Calculated properties

* In3AlAs3Sb in Amm2: HSE computed band-gap energy 0.61 eV
* ordered GeTe0.5Se0.5(11-20) surface in No. 160, 10.1 Å film: HSE computed band-gap energy 0.94 eV
* TiBrCl in P4/nmm, (100) surface, 4.6 Å film: GGA-PBEsol computed band-gap energy 0.20 eV
* Mg3P2 in P-3m1, (11-20) surface, 12.4 Å film: r²SCAN computed band-gap energy 1.43 eV; vs expt.: bulk Mg3P2 (Ia-3): band gap 1.6 eV (approximate value)
* AlBN2 in No. 160: HSE06@PBE computed band-gap energy 4.54 eV
* orthorhombic SnS(010) surface in No. 62, 6.0 Å film: HSE06@PBE computed band-gap energy 1.32 eV; vs expt.: bulk SnS (Pnma): band gap 1.1 eV
* hexagonal diamond Si: PW91 computed band-gap energy 0.46 eV; vs expt.: band gap 1.2 eV (4-layer polytype, optical transmission)
* CsCl, (001) film, about 11 Å thick: HSE computed band-gap energy 5.74 eV
* ordered Sn0.125Si0.375Ge0.5 in No. 215: PW91 (remark: doubtful: the gap is so narrow that the bands may be crossed or inverted) computed band-gap energy 0.14 eV
* monoclinic ZrO2 in P21/c, (010) surface, 10.4 Å film: HSE06@PBE computed band-gap energy 3.49 eV; vs expt.: bulk ZrO2 (P21/c): band gap 5.5 eV
* WSSe in No. 164, two-dimensional (2D) nanosheet, 3 layers: HSEsol computed band-gap energy 1.39 eV; vs expt.: WSSe (P3m1): optical gap 1.84 eV (film, 1 layer, photoluminescence band centre)
* Mg2PCl(11-20) surface in No. 156, 5.9 Å film: HSE06@PBE computed band-gap energy 1.89 eV
* Ti3V2Si3 in P63/mcm: r²SCAN computed band-gap energy 0.00 eV
* NbMoCN(11-20) surface in No. 156, 7.3 Å film: r²SCAN computed band-gap energy 0.00 eV
* B1 BaO(001) surface, 11.0 Å film: HSE06@PBE computed band-gap energy 3.31 eV; vs expt.: bulk BaO (Fm-3m): band gap 4.2 eV (single crystal)
* TlIn in R-3m, (11-20) surface, 7.0 Å film: LDA (VWN) computed band-gap energy 0.00 eV; vs expt.: bulk TlIn (phase not stated): band gap 0 eV (a metal, no gap)
* 3R-WS2 in No. 160, two-dimensional (2D) nanosheet, 2 layers: HSE06@PBE computed band-gap energy 1.90 eV; vs expt.: WS2 (R3m): optical gap 2.02 eV (film, 1 layer, photoluminescence band centre)
* CuPt-ordered GaP0.5As0.5(11-20) surface in No. 160, 5.8 Å film: HSE06@PBE computed band-gap energy 0.80 eV; vs expt.: bulk GaP0.5As0.5 (alloy, F-43m): band gap 2.05 eV
* orthorhombic CaCl2 in Pnnm, (010) surface, 6.5 Å film: r2SCAN+D3(BJ) computed band-gap energy 6.01 eV; vs expt.: bulk CaCl2 (Pnnm): band gap 10.5 eV (single crystal, XPS and quantum yield)
* InSb3S3Te3, sheet: GGA-PBE computed band-gap energy 0.65 eV
* Ge3SSeTe(010) surface in No. 8, 4.0 Å film: HSE06@PBE computed band-gap energy 1.43 eV
* HfSiO4(010) surface in No. 65, 13.0 Å film: HSE06@PBE computed band-gap energy 3.42 eV; vs expt.: bulk HfSiO4 (amorphous): band gap 6.0 eV
* WTiSi4 in No. 2: GGA-PBEsol computed band-gap energy 0.00 eV
* WMoSe4 in C2/m, sheet, 2 layers: PBE+D3(BJ) computed band-gap energy 1.15 eV; vs expt.: Mo0.5W0.5Se2 (monolayer, P63/mmc): optical gap 1.63 eV (monolayer, 12 K, photoluminescence)
* TiNbO4 in No. 7: GGA-PBE computed band-gap energy 0.00 eV
* MgSiO3(001) surface in No. 12, 11.0 Å film: GGA-PBEsol computed band-gap energy 2.68 eV; vs expt.: bulk MgSiO3 (enstatite, Pbca): band gap 8.8 eV (300 K, normal-incidence specular reflectance)
* WMoSSe3 in No. 31, two-dimensional (2D) nanosheet, 2 layers: HSE06@PBE computed band-gap energy 1.61 eV
* InGaSSe in No. 160: HSE03 computed band-gap energy 1.12 eV
* BaSrCuO2Br(11-20) surface in No. 160, 6.1 Å film: HSE computed band-gap energy 2.65 eV
* α-quartz SiO2(0001) surface in No. 152, 7.4 Å film: HSE06@PBE computed band-gap energy 5.41 eV; vs expt.: bulk SiO2 (quartz, P3121): band gap 9.0 eV (approximate)
* CaC2-I in I4/mmm, (110) surface, 16.2 Å film: r²SCAN computed band-gap energy 1.76 eV
* Ti5C2N3(010) surface in No. 71, 6.4 Å film: GGA-PBE computed band-gap energy 0.00 eV